Computed values

When MnPdCo3Ni3 (Amm2) is calculated with PET-OMat-S (machine-learned potential), the bulk modulus is 173 GPa.
When Ag<sub>2</sub>Rh<sub>4</sub>HfSi (P4/mmm) (on the lattice of HfRh4Zn2Si) is calculated with DFT (PBEsol), the bulk modulus is 291 GPa.
We ran HSE06 hybrid DFT on Sc<sub>2</sub>YSiC (P4/mmm) and found that its bulk modulus is 106 GPa.
We ran MACE-MPA-0 (machine-learned potential) on FeHf<sub>2</sub>Si (Pmmn) and found that its bulk modulus is 136 GPa.
When InTe<sub>2</sub> (P-3m1) is calculated with DFT (PBEsol), the bulk modulus is 53 GPa.
When cubic Al<sub>3</sub>Pu is calculated with DFT (PBEsol), the bulk modulus is 87 GPa.
When Ba2AsBr (R-3m, No. 166) is calculated with SevenNet-l3i5 (machine-learned potential), the bulk modulus is 18 GPa.
We ran MACE-MPA-0 (machine-learned potential) on NiPdRh<sub>4</sub> (Amm2) and found that its bulk modulus is 223 GPa.
We ran DFT (PBEsol) on calcium hexaboride (CaB<sub>6</sub>) (Pm-3m) and found that its bulk modulus is 153 GPa. Experimentally, CaB6 (Pm-3m) has a bulk modulus of 170 GPa (powder, synchrotron XRD in a diamond anvil cell at room temperature).
We ran rev-vdW-DF2 on Ti<sub>2</sub>HfS<sub>6</sub> (P-31m) and found that its bulk modulus is 41 GPa.
We ran DFT (PBEsol) on Cu<sub>2</sub>Cr (I4/mmm) and found that its bulk modulus is 146 GPa.
When NiIr<sub>2</sub>Ti (I-4m2) is calculated with SevenNet-0 (machine-learned potential), the bulk modulus is 232 GPa.
We ran PET-MAD-S 1.6 (machine-learned potential) on VNa<sub>2</sub>CsO<sub>4</sub> (I-42m) and found that its bulk modulus is 46 GPa.
When SrFeAlSe4 (P4/nbm) is calculated with MACE-MPA-0 (machine-learned potential), the bulk modulus is 27 GPa.
We ran rVV10 on C<sub>18</sub>H<sub>14</sub>O<sub>2</sub>Se<sub>2</sub> (P-1) and found that its bulk modulus is 15 GPa.
When Sr<sub>2</sub>SBr<sub>2</sub> (R-3m) is calculated with BEEF-vdW, the bulk modulus is 17 GPa.
When tetragonal Rh<sub>2</sub>MnSb is calculated with DFT (PBEsol), the bulk modulus is 199 GPa.
When MnGe<sub>2</sub>O<sub>5</sub> (P-1) is calculated with MACE-MPA-0 (machine-learned potential) (remark: not the ground state), the bulk modulus is 122 GPa.
We ran PET-OMat-S (machine-learned potential) on SnCoV<sub>2</sub> (Immm) and found that its bulk modulus is 160 GPa.
When Sn<sub>4</sub>Al<sub>2</sub>Sr<sub>3</sub> (C2/m) is calculated with r2SCAN meta-GGA, the bulk modulus is 41 GPa.
We ran MACE-MPA-0 (machine-learned potential) on W<sub>5</sub>Ti<sub>2</sub> (C2/m) and found that its bulk modulus is 249 GPa.
We ran DFT (PBEsol) on Ni<sub>2</sub>Co<sub>3</sub>Fe (Cmmm) and found that its bulk modulus is 230 GPa.
When Cs<sub>2</sub>TeCl<sub>2</sub>Br<sub>4</sub> (I4/mmm) is calculated with PET-OMat-S+D3(BJ) (machine-learned potential), the bulk modulus is 12 GPa.
We ran PET-OMAD-S (machine-learned potential) on SnAu2SbBi2 (Cm) (remark: doubtful) and found that its bulk modulus is 64 GPa.